Simulation summary

1. Sr<sub>3</sub>HfZr<sub>2</sub>O<sub>9</sub> (P4/mmm), [001] axis strained uniaxially by +2%: DFT (r2SCAN) volume per atom 14.3 Å³ per atom
2. vaterite CaCO<sub>3</sub> (Ama2 model), P = 10 GPa: DFT-LDA volume per atom 9.9 Å³ per atom [experimental value: CaCO3 (Ama2) at ambient pressure: volume = 12.22 Å³/atom (diffraction)]
3. K<sub>2</sub>AgBi (Cmcm), [100] axis strained uniaxially by -1.5%: PET-OMAD-S (machine-learned potential) volume per atom 34.1 Å³ per atom [experimental value: unstrained K2AgBi (C2221): volume = 35.01 Å³/atom (diffraction)]
4. SiGe11 (P3m1), -0.75% uniaxial strain along [11-20]: DFT (PBE) volume per atom 23.4 Å³ per atom
5. VMoS<sub>2</sub>Se<sub>2</sub> (P-6m2), ε<sub>biax</sub> = +0.8% in the (0001) plane: PBE+D3(BJ) volume per atom 18.4 Å³ per atom
6. ordered PdNiGe<sub>0.5</sub>Si<sub>0.5</sub> (P-6m2): DFT (PBE) volume per atom 13.4 Å³ per atom
7. LaTaO<sub>4</sub> (Cmc2<sub>1</sub>), ε<sub>biax</sub> = +3% in the (001) plane: DFT (PBE) volume per atom 14.6 Å³ per atom [experimental value: unstrained LaTaO4 (Cmc21): volume = 13.72 Å³/atom (diffraction)]
8. SbTaCl<sub>8</sub> (Cmmm), P = 1.5 GPa: PET-OMat-S+D3(BJ) (machine-learned potential) volume per atom 25.1 Å³ per atom
9. NbW<sub>3</sub>S<sub>8</sub> (Imm2): GFN1-xTB (tight binding) volume per atom 16.9 Å³ per atom
10. ZnTiIr<sub>2</sub> (Fm-3m): DFT-LDA volume per atom 13.6 Å³ per atom
11. MoAl<sub>12</sub> (Im-3): SevenNet-0 (machine-learned potential) volume per atom 16.8 Å³ per atom
12. TaTi2RuSi4 (Pmmm): MS2 volume per atom 14.4 Å³ per atom
13. Ga2AsSb (P3m1): DFT (PBEsol) volume per atom 25.6 Å³ per atom
14. Cs<sub>4</sub>MnAs<sub>2</sub>Cl<sub>12</sub> (R-3m): DFT (PBEsol) volume per atom 28.6 Å³ per atom
15. ordered CuIn<sub>0.5</sub>Ga<sub>0.5</sub>Se<sub>2</sub> (I-4), ε<sub>biax</sub> = -1% in the (001) plane: PET-MAD-S 1.6 (machine-learned potential) volume per atom 23.0 Å³ per atom
16. LuNbO<sub>2</sub>Se<sub>2</sub> (P-4m2), P = 4 GPa: DFT-LDA volume per atom 17.4 Å³ per atom
17. cubic CdSe (F-43m): RPBE volume per atom 30.6 Å³ per atom [experimental value: CdSe (P63mc): volume = 28.05 Å³/atom (diffraction)]
18. L12 Pt<sub>3</sub>In (Pm-3m): DFT-LDA volume per atom 15.5 Å³ per atom [experimental value: volume = 15.86 Å³/atom (diffraction)]
19. B1 LaSb: DFT (PBE) volume per atom 35.1 Å³ per atom [experimental value: volume = 33.93 Å³/atom (diffraction)]
20. Zn2LaTaN4 (I-4m2), at 6 GPa: DFT (PBEsol) volume per atom 12.4 Å³ per atom
21. MnGeO<sub>3</sub> ilmenite, P = 10 GPa: DFT (PBEsol) volume per atom 9.9 Å³ per atom [experimental value: MnGeO3 (Pbca) at ambient pressure: volume = 12.20 Å³/atom (diffraction)]
22. Ti2TaW3Al10 (P4mm): DFT-LDA volume per atom 14.9 Å³ per atom
23. Cu<sub>2</sub>ZnSnO<sub>4</sub> (P-3m1), ε<sub>biax</sub> = +1.5% in the (0001) plane: DFT (PBEsol) volume per atom 13.3 Å³ per atom
24. KNa2AgO2 (I4mm): DFT (PBEsol) volume per atom 18.2 Å³ per atom